DFT results

RPBE run on hexagonal Ta₅N₆ [P6₃/mcm, no. 193], +1.6% [112̄0] uniaxial strain (remark: doubtful) finished: N(E) within ~0.4 eV of EF = 0.278 states/eV per atom
PBE0 run on defect chalcopyrite cadmium indium telluride finished: calculated band-gap energy = 2.15 eV [expt.: band gap = 1.15 eV (indirect)]
r2SCAN+rVV10 run on rhombohedral indium oxide (In₂O₃) [R3̄, no. 148] finished: compression modulus = 144 GPa [expt.: In2O3 (Ia-3): bulk modulus = 184 GPa (powder, synchrotron XRD in diamond anvil cell at room temperature)]
r²SCAN run on tetragonal Ni₂Pt [I4/mmm, no. 139], +1.6% [110] uniaxial strain finished: magnetic moment = 0.64 μB per atom
GGA-PBE run on Li8PbO6 [R-3] (remark: doubtful) finished: hole effective mass mh* harmonically averaged over directions = 1.540 m0
PBE+D3(BJ) run on AlTiO3 [P3m1], on the lattice of AlYO3 finished: N(E) within ~0.2 eV of EF = 0.668 states/eV per atom, spin polarization near EF = 92.71 %, highest spin moment of any atom = 0.825 μ_B
GGA-PBE run on InH2F [P4/mmm] finished: N(E) within ~0.2 eV of EF = 0.072 states/eV per atom
GGA-PBE run on orthorhombic OsTl₂Cl₃Br₃ [Fmm2, no. 42] finished: magnetic moment = 0.22 μB per atom